Task: estimate the MS-PBEl result for Au3Ag (Pmm2).
Answer: V/N 17.0 A^3/atom

Q: What does LDA+U give for layered perovskite strontium orthotitanate?
A: The maximum phonon frequency at Γ (simulation cell) is 847.0 1/cm.

Task: estimate the PBEsol result for Cs6OTe2 (Fm-3m).
Answer: E_f -1.09 eV/atom

Q: What does HSE03 give for ScSe2 (C2/m)?
A: The electronic DOS in a window of about ±0.4 eV centered on the Fermi energy is 0.248 states/eV per atom.

Q: What does PBEsol+DMFT give for CuBiTiS4 (Imma) (using the CuBiHfS4 cell parameters)?
A: The highest long-lived on-site d-electron moment in the paramagnetic (PM) phase is 0.055 μ_B, the largest instantaneous d-shell moment m_inst is 1.467 μ_B and the quasiparticle mass enhancement factor m*/mb is 1.092.

Q: What does PBEsol+D3(BJ) give for Ga5P4Sb (I-4m2)?
A: The E_f is -0.26 eV/atom.

Q: What does HSE06 give for Al2GaN2As (P3m1)?
A: The electronic DOS in a window of about ±0.2 eV centered on the Fermi energy is 0.136 states/eV per atom.

Q: What does r2SCAN+D3(BJ) give for Cu2CdHfSe2Te2 (Fmm2) (remark: doubtful)?
A: The hole eff. mass (directional harmonic avg.) is 0.603 m₀.

Q: What does PBEsol give for CdZn4S3Se2 (R3m)?
A: The softest optical mode frequency at q = 0 (negative if unstable) is 31.71 1/cm.

Q: What does HSE06 give for Ba3CaBiTe2Br (Immm)?
A: The maximum phonon frequency at Γ (simulation cell) is 141.9 1/cm.

Task: estimate the PBEsol result for NaLiIn2Te4 (I-4) (+3% shear strain between [001] and [100]).
Answer: ε(0) 9.7

Q: What does rev-vdW-DF2 give for Ba2OsBiO6 (R-3) (uniaxial [1-100] strain of +1.5%, laterally clamped) (remark: not the ground state)?
A: The net magnetic moment μ is 0.30 μB/atom.

Q: What does PBEsol give for La2ScAg (P4mm)?
A: The single-crystal elastic constant C13 is 29.21 GPa, the single-crystal elastic constant C33 is 42.00 GPa, the single-crystal elastic constant C44 is 31.50 GPa, the direction-averaged Drude plasma frequency is 3.814 eV, the intraband plasma frequency ωp (E ∥ ab) is 3.985 eV and the intraband plasma energy for polarisation parallel to the c axis is 3.449 eV.

Task: estimate the PBEsol result for MoPt2Au2 (P-3m1) (uniaxial strain ε = +1% along [1-100]).
Answer: V/N 15.9 A^3/atom

Q: What does r2SCAN give for InB3P2Sb2 (C2)?
A: The ρ is 5.293 g/cm³, the ⟨dNN⟩ is 2.137 Å, the a-axis lattice constant is 11.36 Å, the lattice constant b is 5.247 Å, the lattice constant c is 5.285 Å and the conventional unit-cell parameter β is 115.6 degrees.

Task: estimate the GAM result for CsRbO2 (C2221).
Answer: mean electronic dielectric constant ε∞ 3.009 and directionally averaged long-wavelength refractive index 1.735

Q: What does WC give for BaInGeH (P3m1) (remark: doubtful: the gap is so narrow that the bands may be inverted)?
A: The effective mass of electrons is 0.04 m₀.

Task: estimate the MACE-MPA-0 (machine-learned potential) result for YRh (P6_3/mmc).
Answer: E_f -0.76 eV/atom
As measured, YRh (Pm-3m) has a formation enthalpy of -152.2 kJ/mol (powder, direct synthesis calorimetry at 1473 K).

Q: What does r2SCAN give for CaLa2O4 (Fd-3m)?
A: The ε(0) is 17.0.

Task: estimate the PBEsol result for LiAgGa2Te4 (I-4) (+2.4% uniaxial strain along [110]).
Answer: calculated band-gap energy 0.99 eV

Task: estimate the vdW-DF-cx result for MgZn2F6 (P-31m) (P = 12 GPa).
Answer: calculated minimum vertical band gap 5.416 eV

Task: estimate the r2SCAN+D3(BJ) result for Mg2TeS (Pm).
Answer: calculated band-gap energy 2.65 eV

Q: What does MS2 give for SrZr2Pt2 (I4/mmm) (remark: doubtful: it includes the strain energy of another functional's geometry)?
A: The E_f is -0.75 eV/atom.

Q: What does TM give for Ca2MgZnGa4Al2 (C222)?
A: The E_f is -0.36 eV/atom.

Task: estimate the PBEsol result for InAl4AsSb4 (R3m) (uniaxial strain ε = -1.5% along [11-20]).
Answer: V/N 28.7 A^3/atom

Q: What does PET-MAD-S 1.6 (machine-learned potential) give for Cu2SnSTeSe (P2_1) (remark: without LO-TO splitting)?
A: The top zone-centre optical mode is 271 1/cm.

Q: What does SCAN0 give for hexagonal barium fluoride?
A: The calculated minimum vertical band gap is 9.412 eV.
In the lab, BaF2 (fluorite, Fm-3m) shows a smallest direct gap of 11.0 eV (single crystal, Γ15-Γ1 interband transition, above exciton peak, reflection spectra).

Task: estimate the PET-OMAD-S (machine-learned potential) result for AgAl7 (Pmmm).
Answer: E_f 0.00 eV/atom

Q: What does MS-PBEl give for Au2CuPSe4 (I-4)?
A: The V/N is 23.0 A^3/atom.

Task: estimate the r2SCAN result for Ta5In3 (Cmmm).
Answer: ρ 13.68 g/cm³, ⟨dNN⟩ 2.910 Å, a-axis lattice constant 8.973 Å, lattice constant b 8.994 Å, lattice constant c 3.758 Å and mean bond length between the Ta site and its 12 nearest neighbours 3.006 Å

Task: estimate the HSE06 result for Ba2FeAuN (P4/mmm).
Answer: calculated band-gap energy 0.00 eV

Task: estimate the SevenNet-l3i5 (machine-learned potential) result for Al2PSbO8 (Cmmm).
Answer: V/N 9.3 A^3/atom